| Formula | Symmetry | Functional | Average volume per atom [Å³/atom] | measured |
|---|---|---|---|---|
| CuAlTeS | Cc | r2SCAN+rVV10 | 22.2 | - |
| α-Sr$_{2}$VO$_{4}$ | I4/mmm | r2SCANh | 13.2 | volume = 13.22 Å³/atom (diffraction) |